crystal, symmetry, case, functional, remark, result, expt.
CeAgPb, P63mc, "(10-10) surface, 8.4 Å film", DFT-HSE06, -, vacuum work function 4.50 eV, -
Cu₂ZnSiS₂Te₂, C2, "Se-on-Te substitution, 1 out of 8", r²SCAN+D4, -, substitutional energy -0.55 eV, -
ordered Cs₀.₅Li₀.₅Br, Immm, -, DFT-r2SCAN, -, ΔE_f -1.99 eV/atom, -
kawazulite (Bi₂Te₂Se), -, "Ge-on-Te substitution, 1 out of 14", DD-RSH-CAM+SOC, -, calculated widest band gap in the vicinity of the Fermi level 0.535 eV, "undoped Bi2Te2Se (kawazulite, rhombohedral tetradymite-type, R-3m): band gap 0.28 eV (295 K, infrared transmission)"
Hf₄NbZn₅, P4/mmm, "(101) surface plane, t_film = 6.5 Å", DFT-r2SCAN, -, calculated band gap 0.00 eV, -
MgCd2HgTe4, R3m, -, DFT-r2SCAN, -, directionally averaged hole effective mass (harmonic mean) 0.172 m_e, -
Cd₃SSeTe, P6₃mc, "P-on-S substitution, 1 out of 6", r²SCAN+rVV10, -, calculated ε(lowest unoccupied) − ε(highest occupied) 0.000 eV, -
La₂STe₂, Cmc2₁, "(100) surface plane, t_film = 9.0 Å", DFT-HSE06, -, mean nearest-neighbour distance 2.915 Å; distance between the top and bottom atomic planes of the slab 7.367 Å; shortest interatomic distance d_min 2.609 Å, -
VIrO5, C2/c, "neutral Ir vacancy, 28-atom cell", v2-sregTM, -, "near-Fermi-level density of states (DOS, window half-width ≈ 0.4 eV) 0.379 states/eV per atom; spin polarisation of the electronic states near the Fermi level -2.57 %; total spin moment per cell 0.957 μ_B; maximum site-projected spin moment 0.758 μ_B", -
Sr2SiGeH12, R-3m, -, DFT-HSE06, -, V/N 10.1 Å^3/atom, -
CoCu₂, I4/mmm, "Fe-on-Cu substitution, doped with 10% iron", DFT-PBEsol, -, lattice parameter a 2.474 Å; c lattice constant 10.82 Å; ⟨d⟩ from the doped site to its 12 NNs 2.502 Å; relative change in mean atomic volume 0.006 %, -
Sr₂Au₃Ag, Fmmm, -, TM, -, calculated band gap 0.00 eV, -
LaZrPd₂, -, "(110) thin film, thickness: approx. 7 Å, indexing: ordered cell, substitution: Sc for outermost La", DFT-r2SCAN, -, vacuum work function 3.66 eV, -
Fe₂Ge, -, "(110) thin film, around 11 Å in thickness", HISS, -, calculated band gap 0.00 eV, -
Cr2Pd2C, -, "(10-11) film, about 7 Å thick (on the ordered crystal's own axes), with Fe for the outermost Cr", HSEsol, -, "near-Fermi-level density of states (DOS, window half-width ≈ 0.2 eV) 0.377 states/eV per atom; spin polarisation of the electronic states near the Fermi level 15.29 %; maximum site-projected spin moment 2.943 μ_B", -
Ti₂NiAu, P4mm, "(110) surface plane, t_film = 8.9 Å", DFT-r2SCAN, -, calculated band gap 0.00 eV, -
YMn2Al2C, P4/mmm, "neutral Mn-on-Al antisite, 24-atom cell, from the pure elements", SCAN+rVV10, doubtful: it includes the strain energy of another functional's geometry, E_form 1.28 eV, -
ZrNbMo, Imma, -, MACE-MPA-0 (machine-learned potential), -, arithmetic mean of the Voigt and Reuss shear moduli 53.87 GPa; E_VRH 143.5 GPa; polycrystalline Poisson's ratio ν (Hill average) 0.332, -
HfPt₂, I4/mmm, "(110) surface plane, t_film = 12.1 Å", DFT-PBEsol, -, vacuum work function 4.52 eV, -
ScRhZn4, F-43m, "neutral Rh-on-Zn antisite, 24-atom cell", DFT-HSE06, -, calculated widest band gap in the vicinity of the Fermi level 0.390 eV; calculated ε(lowest unoccupied) − ε(highest occupied) 0.000 eV, -
NaLa₂TaO₆, R3, "neutral Na antisite on the La site (site 1 of 2), 30-atom host supercell", DFT-r2SCAN, "doubtful: the cell, or its vacuum, may be too small for this result", maximum site-projected spin moment 0.670 μ_B, -
La8Al2Ge, C2/m, -, DFT-PBEsol, -, ΔE_f -0.28 eV/atom, -
Ti₅Ir₃, P6₃/mcm, "neutral N at an interstitial site, 32-atom simulation cell, with respect to the elemental phases", MACE-MPA-0 (machine-learned potential), -, E_form -3.37 eV, -
ordered Sn₀.₄Ge₀.₆Se₀.₂Te₀.₈, R3m, -, HISS, -, calculated band gap 0.65 eV, -
LaAg₃Al₂, P6/mmm, "In-on-Al substitution, 1 out of 12", DFT-PBEsol, -, "near-Fermi-level density of states (DOS, window half-width ≈ 0.4 eV) 0.577 states/eV per atom", -
ScMo5, Cmmm, "(010) surface, 9.6 Å film", DFT-r2SCAN, -, surface energy γ 4.18 J/m^2, -
Rb₂TiBr₄I₂, C2/m, "(010) surface plane, t_film = 15.0 Å", DFT-r2SCAN, -, surface energy γ 0.09 J/m^2, -
Cu₁₁Al, P6̄2m, "Pd-on-Cu substitution (site 4 of 4), 1 out of 33", r²SCAN+SOC, doubtful, "near-Fermi-level density of states (DOS, window half-width ≈ 0.4 eV) 0.285 states/eV per atom", -
ordered HfTaTe₀.₅S₁.₅Se₂, Cm, -, rev-vdW-DF2, -, ΔE_f -1.11 eV/atom, -
SiC, P4₂/mnm, -, DFT-r2SCAN, -, second-order elastic constant C33 551.5 GPa; second-order elastic constant C44 163.1 GPa; polycrystalline Poisson's ratio ν (Hill average) 0.198; empirically predicted hardness H_V 24.27 GPa; polycrystalline P-wave velocity 11.74 km s⁻¹; transverse elastic wave velocity in the polycrystal 7.204 km s⁻¹, "SiC (4H, P63mc): Poisson's ratio 0.14; SiC (phase not stated): Knoop hardness 2480 kgf/mm² (single crystal), longitudinal speed of sound 12099 m/s (ceramic), transverse speed of sound 7.74 km/s (ceramic, SiC-B grade, density 3.23 g/cm3)"
Sb₂OS₂, Cmc2₁, "(100) surface plane, t_film = 7.7 Å", DFT-PBEsol, "doubtful: the cells may differ in a second way, such as a distortion that only some of them made, so their differences needn't come from the stated change", E_vac − E_CBM 3.90 eV, -
Y₂ZnMnO₆, C2/m, "neutral vacancy on the Zn sublattice, 40-atom host supercell", MS-PBEl, -, total spin moment per cell 10 μ_B; maximum site-projected spin moment 2.620 μ_B, -